Zr2NbAu (P4/mmm), (110) surface, 9.7 Å film / r2SCAN / work function 4.07 eV
TiV2SnO (Cmcm) / rSCAN (remark: doubtful: it includes the strain energy of another functional's geometry) / formation energy -0.98 eV/atom
paramelaconite (Cu4O3), N at the O position (site 1 of 2), dopant: N, 16.7% / r2SCAN (remark: doubtful) / density of states within about 0.4 eV of the Fermi level 0.320 states/eV per atom / net spin moment of the cell 2.188 μB / largest spin moment on one atom 0.348 μB
Ti2IrRhCo2Al2 (P-4m2) / PBEsol / density of states within about 0.4 eV of the Fermi level 0.579 states/eV per atom / spin polarisation near the Fermi level 30.12 % / largest spin moment on one atom 0.891 μB
Ti4InN2S (P-6m2), neutral S vacancy, 32-atom cell, chemical potentials of the pure elements / HSE06 (remark: doubtful: it includes the strain energy of another functional's geometry) / formation energy 3.52 eV
InClBr2 (C2), sheet, 3 layers / HSEsol / computed band gap 4.07 eV
Mg2ScCu(100) (I4/mmm), d_slab = 8.9 Å / HSE06 (remark: doubtful: it includes the strain energy of another functional's geometry) / surface energy 1.07 J/m2
half-Heusler LuPtSb, Pb at the Sb position, 1 out of 8 / PET-OMat-S (machine-learned potential) / substitution energy 1.02 eV
BaPd2Ga(10-10) (P6_3/mmc), d_slab = 11.4 Å / r2SCAN / surface energy 1.12 J/m2
TaV2MoO6 (P1), N at the O position (site 2 of 2), 1 out of 18 / PBEsol (remark: doubtful) / net spin moment of the cell 8 μB / largest spin moment on one atom 1.512 μB
LaIrGeN (P4/nmm) / HSE06 / computed band gap 0.00 eV
Hg2Zn3Se2Te3 (Cm), neutral O interstitial, 30-atom cell / HISS+SOC / computed widest gap near the Fermi level 0.915 eV / computed gap between filled and empty levels 0.915 eV
stannite Cu2HgSnSe4 (I-42m), Si at the Sn position, 1 out of 5 / PBEsol / substitution energy -0.07 eV
RuFeIrSi (F-43m), Au at the Ru position, dopant: Au, 25% / WC / density of states within about 0.4 eV of the Fermi level 0.869 states/eV per atom / spin polarisation near the Fermi level -57.56 % / net spin moment of the cell 14.68 μB / largest spin moment on one atom 2.864 μB
delafossite copper(I) aluminate (R-3m), Cr at the Al position, 1 out of 16 / PBEsol+DMFT / largest lasting moment of a d shell in the paramagnet 2.934 μB / largest instantaneous moment of a d shell 3.068 μB
SrRu2GeAs (I4mm) / SG4 / density of states within about 0.4 eV of the Fermi level 0.504 states/eV per atom
LaSc2AlO6 (R3) / r2SCAN0 / computed band gap 7.43 eV
K2ZnSi2O6 (C2221), S substituting for O (site 4 of 4), 1 in 24 / HSE06 / substitution energy 2.65 eV
Zr2InN (P2_1/m) / r2SCAN / density of states within about 0.4 eV of the Fermi level 0.507 states/eV per atom
Mg2Zn3S4Se(010) (Cm), d_slab = 7.8 Å / OFR2 / ionization energy 6.08 eV
CdSnO2 (Pmm2), neutral antisite Cd on the Sn sublattice (site 1 of 2), 24-atom cell, chemical potentials of the pure elements / r2SCAN+rVV10 (remark: doubtful: it includes the strain energy of another functional's geometry) / formation energy 1.43 eV
Hf5Zr3S4 (Cm) / PET-OMat-S (machine-learned potential) / volume 19.8 Å³/atom
MoW7N8 (Imm2) / HSE06 / computed band gap 0.00 eV
Ba8CuGa2 (C2/m), K at the Ba position (next to 1 Cu and 3 Ga), dopant: K, 6.25% / PBEsol / density of states within about 0.4 eV of the Fermi level 1.007 states/eV per atom
Nb5Ge2Sb (I4/mcm), neutral Nb vacancy (4-fold site), 32-atom cell, chemical potentials of the pure elements / r2SCAN+SOC (remark: doubtful: it includes the strain energy of another functional's geometry) / formation energy 1.62 eV
Nb3Cr3C (Fd-3m) / HSE06 (remark: doubtful: the average over energy may be far from the value at the Fermi level itself, and can even change the other way) / density of states within about 0.4 eV of the Fermi level 0.342 states/eV per atom
Sc4GaTe2Se (P2/m), neutral Te interstitial, 32-atom cell, from the pure elements / vdW-DF-C09 (remark: doubtful: it includes the strain energy of another functional's geometry) / formation energy 1.71 eV
MoSi2-type Ti2Pd (I4/mmm) / r2SCAN / volume 15.9 Å³/atom; vs measured: volume 16.00 Å³/atom (diffraction)
Sc2Cu2Sn (Cmmm), (110) surface, 11.8 Å film / HISS / work function 3.33 eV
CrFeNi6 (P4/mmm), Au at the Ni position (next to 2 Cr, 2 Fe and 8 Ni), 1 out of 24 / GAM (remark: doubtful: it includes the strain energy of another functional's geometry) / substitution energy 0.72 eV
Cs2HgF4(001) (I4/mmm), d_slab = 21.4 Å / LDA / computed smallest direct gap 3.378 eV
Ru4Bi7Pb (Cm) / PBEsol / transverse speed of sound in a polycrystal 1.984 km/s / elastic Debye temperature 230.0 K